DFT results

| compound | symmetry | case | functional | remark | result | measured |
|---|---|---|---|---|---|---|
| ordered BaPd2P0.5As1.5 | P4mm | - | SCAN | doubtful | mean density of states in a window of roughly ±0.2 eV centred on E_F 0.358 states/eV per atom | - |
| alpha-Sr3P2O8 | - | -1% uniaxial strain along [11-20] | PBE0@PBE | - | calculated band gap 8.26 eV | - |
| YScGaN3 | P3m1 | - | PET-MAD-S 1.6 (machine-learned potential) | without LO-TO splitting | ω_max(Γ) 663 cm^-1 | - |
| K3TaNb2O9 | Cm | +1% biaxial strain in the (100) plane | DFT (PBEsol) | - | calculated minimum vertical band gap 2.513 eV | - |
| ordered CeSn0.5Si0.5O4 | I-4m2 | -2% biaxial strain in the (110) plane | DFT (PBE) | without LO-TO splitting | ω_max(Γ) 847 cm^-1 | - |
| cubic strontium titanate | - | - | GW (G0W0 from PBE) | - | calculated minimum vertical band gap 3.641 eV | smallest direct gap 3.77 eV (cubic perovskite, single crystal, 300 K, spectroscopic ellipsometry) |
| Sc4O3S3 | P2/m | - | DFT (r2SCAN) | - | formation energy per atom -2.68 eV/atom | - |
| SnPtSe4 | - | nanosheet, -1.2% uniaxial strain in its plane, at right angles to a shortest lattice vector | PBE0@PBE | - | VBM depth below vacuum 6.43 eV | - |